Simulation summary

PET-OMat-S (machine-learned potential) run on FeMnTa (Amm2, No. 38), -1% uniaxial strain along [100] finished: volume = 12.8 Å³ per atom
LAK run on zinc-blende gallium antimonide finished: Poisson's ratio (Hill average) = 0.210, Vickers hardness (empirical estimate) = 5.705 GPa, longitudinal speed of sound in a polycrystal = 4.453 km/s, transverse speed of sound in a polycrystal = 2.700 km/s, elastic Debye temperature = 283.8 K; vs expt.: Poisson's ratio 0.248 (isotropic average of measured elastic constants), Knoop hardness 4.5 GPa, longitudinal speed of sound 4.3 km/s, transverse speed of sound 2.52 km/s, Debye temperature 265 K
GFN1-xTB (tight binding) run on SiGe7 (Pmm2) finished: lowest optical phonon at the zone centre (negative if imaginary) = 62.07 cm⁻¹
PBE run on B31 nickel monosilicide, -2% biaxial strain in the (001) plane finished: longest distance from Ni to its first shell of neighbours = 2.740 Å, strain normal to the (001) plane = 2.247 %